First-principles data

[PBEsol] zinc-blende CdS (space group No. 216), Cd-site In (In_Cd), 1/16 substitution: lattice constant a = 5.854 Å, mean distance from the doped site to its 4 nearest neighbours = 2.515 Å, change in volume per atom = 1.103 %
[PBE] In3Cu5O4 (space group No. 3), neutral In interstitial (In_i), supercell size: 24 atoms (remark: doubtful: the average over energy may be far from the value at the Fermi level itself, and can even change the other way): density of states within about 0.4 eV of the Fermi level = 0.205 states/eV per atom
[MEAM (force field)] (110) MnCo3 surface (space group No. 123), film thickness 3.9 Å: surface energy = 1.72 J/m2
[PBE+D3(BJ)] GeSSe (space group No. 10), sheet, 3 ML (remark: doubtful): density of states within about 0.2 eV of the Fermi level = 0.126 states/eV per atom
[PET-OMAD-S (machine-learned potential)] ScAl2As3 (space group No. 187), neutral missing Sc atom (V_Sc), 24-atom supercell, referenced to the pure elements: formation energy = 3.88 eV
[Buckingham (force field)] TiO2-II (space group Pbcn), (010) surface, 11.0 Å film: surface energy = 1.85 J/m2; vs experiment: TiO2 (rutile, P42/mnm): mean surface energy = 2.2 J/m² (anhydrous surface)
[PBE] (11-20) FePd surface (space group No. 166), film thickness 6.8 Å: net magnetic moment = 1.66 μB/atom
[GFN1-xTB (tight binding)] 3R-MoSe2 (space group No. 160) (remark: doubtful: it relaxed to a cell whose proportions differ from the given one's by over 8%): bulk modulus = 44 GPa; vs experiment: MoSe2 (2H, P63/mmc): bulk modulus = 45.7 GPa (high-pressure X-ray diffraction)
[r2SCAN] (100) Rb2SiBrI5 surface (space group No. 107), film thickness 7.9 Å: electron affinity = 4.95 eV
[LDA] Mo2SeSTe2, sheet: hole mass (harmonic mean over directions) = 1.851 m_e
[PBE] In5GaP5Sb (space group P3m1), Sn substituting for Ga, 1 in 4 (remark: doubtful: the moment doesn't fit the electron count, so bands are partly filled on this k-mesh): net spin moment of the cell = 0.515 μB, largest spin moment on one atom = 0.078 μB
[PBE] GaAlPSb (space group No. 24), P-site Ge (Ge_P), Ge doping level: 25%: lattice constant a = 5.844 Å, lattice constant b = 5.842 Å, lattice constant c = 12.00 Å, mean distance from the doped site to its 4 nearest neighbours = 2.485 Å, change in volume per atom = 1.672 %
[PBE] W3S5Te, sheet: theoretical widest gap near the Fermi level = 1.639 eV, theoretical gap between filled and empty levels = 1.639 eV
[optB88-vdW] AlB4N3P2 (space group No. 8): density of states within about 0.4 eV of the Fermi level = 0.133 states/eV per atom
[LDA] monoclinic ZrO2 (space group P21/c), (010) surface, 10.5 Å film: electron affinity = 1.86 eV; vs experiment: ZrO2 (phase not stated): electron affinity = 2.5 eV
[rev-vdW-DF2] WMoSe3Te (space group P3m1), Fe substituting for W, 1 in 4: substitution energy = 1.33 eV
[PBEsol] SnGeSi (space group No. 156), Ge-site Al (Al_Ge) (next to 3 Ge and 1 Sn), 1/8 substitution: substitution energy = 0.23 eV
[PBE] (110) TiVGe2Si2 surface (space group No. 22), film thickness 6.3 Å: density of states within about 0.2 eV of the Fermi level = 0.630 states/eV per atom
[WC] (11-20) Ga2AlNP2 surface (space group No. 156), film thickness 5.5 Å: electron affinity = 4.68 eV
[PET-OMAD-S (machine-learned potential)] (11-20) ZnSiN2 surface (space group No. 160), film thickness 7.6 Å: surface energy = 1.22 J/m2
[PBE] (110) LiPdAgIn surface (space group No. 216), film thickness 4.5 Å: density of states within about 0.2 eV of the Fermi level = 0.313 states/eV per atom
[MACE-MPA-0+D3(BJ) (machine-learned potential)] GaAl4PSb4 (space group No. 160): volume = 26.9 Å³/atom
[PET-MAD-S 1.6 (machine-learned potential)] HfTaSe3Te (space group No. 6), neutral missing Hf atom (V_Hf) (next to 3 Se and 3 Te), 24-atom supercell, referenced to the pure elements (remark: doubtful: it includes the strain energy of another functional's geometry): formation energy = 3.82 eV
[PET-OMat-S (machine-learned potential)] BPC2 (space group No. 17): bulk modulus = 244 GPa